Q: What does PET-OMAD-S (machine-learned potential) give for HfVMoC₂ (#160)?
A: The elastic constant C44 is 75.96 GPa, the Poisson's ratio (Hill average) is 0.298, the longitudinal speed of sound in a polycrystal is 6.045 km/s, the transverse speed of sound in a polycrystal is 3.240 km/s and the elastic Debye temperature is 473.4 K.

Task: estimate the PBE result for beta-PtO₂ (#58) (-1.2% equibiaxial strain in (001)).
Answer: longest distance from Pt to its first shell of neighbours 2.032 Å and strain normal to the (001) plane 0.816 %

Q: What does rigid-ion Morse (force field) give for α-LiAlO₂ (#166) (+1% [0001] uniaxial strain)?
A: The lowest optical phonon at the zone centre (negative if imaginary) is 283.2 cm⁻¹.

Q: What does PBE give for rock-salt VC (remark: without LO-TO splitting)?
A: The highest zone-center phonon is 543 cm-1.

Q: What does PBE+D2 give for ordered Sn₀.₅Ge₀.₅S (#166)?
A: The volume is 21 Å³/atom.

Q: What does GFN1-xTB (tight binding) give for ordered Sn₀.₅Ge₀.₅ (#119) (+0.5% equibiaxial strain in (110))?
A: The volume is 20 Å³/atom.

Task: estimate the LDA result for ZrPCl (#156) (+1.2% equibiaxial strain in (0001)).
Answer: volume 22 Å³/atom

Q: What does EAM (force field) give for PtPdAu₆ (#123) (+2.4% equibiaxial strain in (001), other strain components zero)?
A: The energy relative to the unstrained cell is 19.47 meV/atom and the mean in-plane stress, positive in tension is 7.370 GPa.

Task: estimate the PBE result for Mn₂HgGe (#47).
Answer: lowest optical phonon at the zone centre (negative if imaginary) 61.29 cm⁻¹

Task: estimate the PET-OMat-S (machine-learned potential) result for ordered PdPtGe₀.₅Si₁.₅ (#6) (remark: without LO-TO splitting).
Answer: highest zone-center phonon 384 cm-1

Q: What does HSE06 give for wurtzite InAs (P63mc)?
A: The calculated band gap is 0.3 eV.
When InAs (wurtzite, P63mc) is measured, the band gap is 0.44 eV (nanostructure, 300 K, polarized photocurrent spectroscopy).

Task: estimate the PBE result for RuNbP2 (P3m1) (at 6 GPa).
Answer: lattice constant a 3.977 Å, lattice constant c 4.991 Å, density 6.216 g/cm³, mean distance to the nearest neighbour 2.371 Å and mean distance from the P site to its 4 nearest neighbours 2.391 Å

Task: estimate the RPBE result for ordered NbS₀.₅Se₁.₅ (#187) (+1.5% equibiaxial strain in (0001)) (remark: doubtful).
Answer: density of states within about 0.4 eV of the Fermi level 0.715 states/eV per atom

Task: estimate the HSE06@PBE result for beta-Ge₃N₄ (+1.5% equibiaxial strain in (0001), other strain components zero).
Answer: calculated smallest direct gap 3.189 eV

Q: What does PBE+D3(BJ) give for CuBi2InSe5 (P3m1)?
A: The volume is 24 Å³/atom.

Task: estimate the MACE-MPA-0 (machine-learned potential) result for K₂TiO₃ (#71).
Answer: lowest optical phonon at the zone centre (negative if imaginary) -495.2 cm⁻¹

Task: estimate the PBEsol result for La2Pd2ZnSn (Pc) (+1.2% biaxial strain in the (100) plane).
Answer: density of states within about 0.4 eV of the Fermi level 0.686 states/eV per atom, energy relative to the unstrained cell 0.474 meV/atom and mean in-plane stress, positive in tension 0.101 GPa

Q: What does PBEsol give for ordered Hf₀.₂₅Zr₀.₇₅N (#65)?
A: The density of states within about 0.2 eV of the Fermi level is 0.333 states/eV per atom.

Task: estimate the PBEsol result for ordered Ga₀.₅Al₀.₅As₀.₅Sb₀.₅ (#160) (-2% [0001] uniaxial strain).
Answer: lattice constant a 4.189 Å, lattice constant c 20.07 Å, density 4.791 g/cm³, mean distance to the nearest neighbour 2.495 Å, shortest distance from Sb to its first shell of neighbours 2.588 Å and longest distance from Sb to its first shell of neighbours 2.639 Å

Q: What does PET-OMat-S (machine-learned potential) give for HfSiCN (R3m) (remark: without LO-TO splitting)?
A: The highest zone-center phonon is 681 cm-1.

Q: What does PET-OMat-S (machine-learned potential) give for Ru₃Co₂Ni (#65)?
A: The formation energy is 0.2 eV/atom.

Q: What does HSE06 give for NaTaO₂S (#123)?
A: The calculated band gap is 2.2 eV.

Task: estimate the optB88-vdW result for NbWMo₂S₈ (#25).
Answer: density of states within about 0.4 eV of the Fermi level 0.228 states/eV per atom

Task: estimate the r2SCAN+D3(BJ)-ATM result for Bi4O3S3 (C2).
Answer: electron effective mass 0.32 m_e

Task: estimate the r2SCAN result for CaCH₂O₃Cl (#12) (-2% equibiaxial strain in (001)).
Answer: energy relative to the unstrained cell 5.225 meV/atom and mean in-plane stress, positive in tension -3.288 GPa

Task: estimate the PBEsol result for FeNi (#123) (at the lattice parameters of FePt).
Answer: mean distance to the nearest neighbour 2.664 Å and mean distance from the Ni site to its 12 nearest neighbours 2.672 Å

Task: estimate the PBE+U result for Ag2Hf2MnF14 (C2/m).
Answer: calculated gap between filled and empty bands at the mesh's k-points, which can be wider than the band gap (0 if under 0.1 eV) 0.00 eV

Task: estimate the LAK result for Ge3S2Se (I4/mmm).
Answer: formation energy 0.0 eV/atom

Q: What does r2SCAN+D3(BJ) give for GaAlSeS (P3m1)?
A: The hole mass (harmonic mean over directions) is 0.487 m_e.

Task: estimate the Stillinger-Weber (force field) result for ordered Cd₀.₈Zn₀.₂Se (#119) (+1.6% [001] uniaxial strain).
Answer: energy relative to the unstrained cell 1.371 meV/atom and uniaxial stress, positive in tension 1.042 GPa

Q: What does MACE-MPA-0 (machine-learned potential) give for LaYAlScO₆ (#146)?
A: The elastic constant C44 is 46.10 GPa, the Poisson's ratio (Hill average) is 0.286, the longitudinal speed of sound in a polycrystal is 6.628 km/s, the transverse speed of sound in a polycrystal is 3.630 km/s and the elastic Debye temperature is 497.1 K.

Q: What does PBEsol give for PdNi3 (Cmmm)?
A: The lattice constant a is 5.069 Å, the lattice constant b is 7.099 Å, the lattice constant c is 2.572 Å, the density is 10.14 g/cm³, the mean distance to the nearest neighbour is 2.532 Å and the shortest distance from Pd to its first shell of neighbours is 2.532 Å.